Computed values

formula  space group  case  method  remark  result  lab value
Zr₂TeSe  P6̄m2  -  DFT (PBEsol)  -  formation energy -1.17 eV atom⁻¹  -
Ni12AlP3  P4/mmm  -  HSE06 hybrid DFT  -  volume 10.4 A^3/atom  -
GaNiCoTa  P4̄2m  -  r2SCAN meta-GGA  -  DOS near EF (about ±0.4 eV) 0.476 states/eV per atom; electron spin polarization in an energy window around EF -31.58 %; highest spin moment of any atom 1.250 μB  -
CuCoRhW  F4̄3m  -  HSE06 hybrid DFT  -  volume 13.2 A^3/atom  -
scheelite strontium tungsten oxide  I4₁/a  under +1.5% shear between [001] and [100]  G0W0+BSE  -  ground-state direct-exciton binding energy 1.807 eV; excitation energy of the lowest-lying bright excitonic state 5.660 eV; BSE refractive index at 589 nm 1.873  unstrained SrWO4 (scheelite, I41/a): refractive index 1.8897 (single crystal, at 632.8 nm, in the basal plane, minimum deviation prism)
MnCo  P3̄m1  -  DFT (PBEsol)  -  DOS near EF (about ±0.4 eV) 1.277 states/eV per atom; electron spin polarization in an energy window around EF 18.87 %; highest spin moment of any atom 2.442 μB  -
W₇Ta  P4/mmm  (100) in-plane biaxial strain of +2%  N12  -  volume 16.3 A^3/atom  -
Ni₄Au₃Si  P4/mmm  external pressure of 9 GPa  DFT (PBEsol)  -  calculated E_gap 0.00 eV  -
Ta₄TiHf₃Si₄  Amm2  -  rVV10  -  DOS near EF (about ±0.4 eV) 0.508 states/eV per atom  -
C₄H₆N₄O₃Se₂  P1̄  external pressure of 1 GPa  HSE06+D3  -  volume 10.8 A^3/atom  -
CHN5O3  Cc  -  r²SCAN+D3(BJ)  doubtful  harmonic mean of the directional hole effective masses 4.071 m0  -
VRh  P4/mmm  -  DFT (PBEsol)  -  bulk modulus 259 GPa  -
post-perovskite Fe2O3  Cmcm  -1.6% biaxial strain in the (001) plane  r2SCAN meta-GGA  -  cell length a 2.788 Å; lattice parameter b 9.253 Å; c lattice constant 7.366 Å; theoretical density 5.582 g/cc; mean nearest-neighbour distance 1.987 Å; shortest Fe nearest-neighbour distance 1.986 Å  unstrained Fe2O3 (maghemite): density 5 g/cm³ (approximate, natural mineral)
CO2  Pa-3  -  r²SCAN+D4  -  volume 13.4 A^3/atom  volume 14.82 Å³/atom (150 K, diffraction)
Fe2NiAl2B2  Cmmm  -  DFT (PBEsol)  -  theoretical density 6.025 g/cc; mean nearest-neighbour distance 2.105 Å; cell length a 2.879 Å; lattice parameter b 16.85 Å; c lattice constant 2.795 Å; mean bond length between the Fe site and its 6 nearest neighbours 2.116 Å  -
Fe₂UP₂  P4/nmm  -  PBEsol+SOC  -  magnetization M 0.01 μ_B/atom  -
SnAuCu  I4/mmm  uniaxially strained by +2.4% along [100]  r2SCAN meta-GGA  -  volume 18.3 A^3/atom  -
Ga₃Al₅Co₆  Pm  ordering with Pm symmetry, 58% of pairs unlike  r2SCAN meta-GGA  -  DOS near EF (about ±0.4 eV) 0.664 states/eV per atom; ΔE relative to the Pm ordered structure (75% unlike pairs) 2.452 meV/atom  -
Cd₃S₂Te  Cm  (001) in-plane biaxial strain of +4.5%  DFT (PBEsol)  -  calculated E_gap 0.47 eV  -
Hf3NbO8  P-4m2  -  DFT (PBEsol)  -  formation energy -3.34 eV atom⁻¹  -
Pt₂PdRh₂₁  Immm  -  DFT (PBEsol)  -  volume 13.7 A^3/atom  -
VMo₂Se₂Te₄  P3m1  (0001) in-plane biaxial strain of +1%  r²SCAN+rVV10  -  volume 25.1 A^3/atom  -
MoTiNb₂  P4/mmm  uniaxially strained by +0.5% along [001]  CHGNet 0.3.0 (machine-learned potential)  -  strain energy 0.087 meV/atom; σ (uniaxial, tension positive) 0.315 GPa  -
NiTi₄Hf₂Sb  Pm  -  AM05  -  DOS near EF (about ±0.2 eV) 1.006 states/eV per atom  -